Calculated properties

Within HSE, Ag2GeS3 [Cc] is found to have a theoretical direct band gap of 2.06 eV and a ρ<sub>calc</sub> of 4.71 g cm⁻³. Measurements on Ag2GeS3 (Cmc21) find a smallest direct gap of 2.13 eV (powder, UV-vis diffuse reflectance). Measurements on Ag2GeS3 (orthorhombic, Cmc21) find a density of 4.828 g/cm³ (calculated from lattice parameters, X-ray).